DFT results

Al4Pd (Ccce) by LDA (VWN) => calculated band gap Eg 0.00 eV
CaF2-type CoSi2 by SevenNet-l3i5 (machine-learned potential) (remark: without LO-TO splitting) => ω_max(Γ) 300 cm^-1
InBNP (P-6m2) by LDA => calculated direct band gap 0.841 eV
MoNbTaP3 (Amm2), ε_[100] = +2%, uniaxial by PBEsol => volume 15.1 Å³ per atom
MoW2O9 (P-3m1) by PBE (remark: doubtful) => average electron effective mass 0.23 m₀
Se (P3_121) by LDA (remark: without LO-TO splitting) => ω_max(Γ) 198 cm^-1 [experiment: highest zone-centre phonon = 237 cm⁻¹ (trigonal, A1 mode, Raman scattering)]
BaPbRu2O6 (P4/nbm) by PBEsol => density of states within about 0.4 eV of the Fermi energy 0.626 states/eV per atom, spin polarization ratio near the Fermi energy -9.18 %, maximum atom-resolved spin moment 0.962 μB, relative energy vs. I-42m ordering 4.814 meV/atom
Zn7S6Se (Imm2) by PBEsol => formation energy per atom -0.79 eV/atom
HfPbO3 (P4mm) by HSE06 => calculated band gap Eg 3.28 eV [experiment: HfPbO3 (perovskite, Pbam): band gap = 3.4 eV (optical measurement)]
TiZrBa2O6 (P4/mmm), ε_[110] = -1.6%, uniaxial by r2SCAN => volume 13.8 Å³ per atom
NbTaZrN3 (Amm2), ε_[100] = -1.5%, uniaxial by PET-OMat-S (machine-learned potential) => volume 11.1 Å³ per atom
Ni5AuSn2 (Amm2) by PBEsol => volume 13.4 Å³ per atom
MoZrC2 (P4/mmm), ε_[001] = +1.5%, uniaxial by LDA => density of states within about 0.2 eV of the Fermi energy 0.427 states/eV per atom, average Fermi velocity 6.215 10⁵ m/s
HfSn3S8, sheet by HSE06@PBE => VBM depth below vacuum 7.37 eV
PdTa2S6, ultrathin sheet, both in-plane lattice constants changed by +3.2% by PBE => calculated band gap Eg 0.00 eV
ordered Cd0.5Zn0.5Br2, ultrathin sheet, at the lattice parameters of CdZnCl4 by HSE06 => CBM depth below vacuum 3.03 eV
ordered CuTe0.5Se0.5 (P-6m2), -3% (0001) biaxial strain, out-of-plane dimension fixed by MACE-MPA-0 (machine-learned potential) (remark: doubtful: it relaxed to a cell whose proportions differ from the given one's by over 8%; without LO-TO splitting) => ω_max(Γ) 155 cm^-1
Pb2STe (C2/m), R-3m order by SevenNet-0 (machine-learned potential) => relative energy vs. C2/m ordering -11.48 meV/atom
GeS (P6_3mc) by LDA => structural energy difference relative to the Cmcm form 182.1 meV/atom
matlockite-type SrFBr (P4/nmm), -3% uniaxial strain along [110] by r2SCAN => volume 22.2 Å³ per atom
SnSi5C6 (P31m) by PET-OMAD-S+D3(BJ) (machine-learned potential) => volume 10.9 Å³ per atom
Cd2TiGeO6 (R3) by mBJ => calculated band gap Eg 3.88 eV
CuAgPd2 (Fm-3m) by PBE => volume 15.3 Å³ per atom
ScInO3 (R3) by MACE-MPA-0 (machine-learned potential) => G_VRH 64.53 GPa, E_VRH 166.0 GPa, elastic stiffness c11 269.2 GPa, elastic stiffness c12 109.8 GPa, elastic stiffness c13 67.88 GPa, elastic stiffness c33 175.8 GPa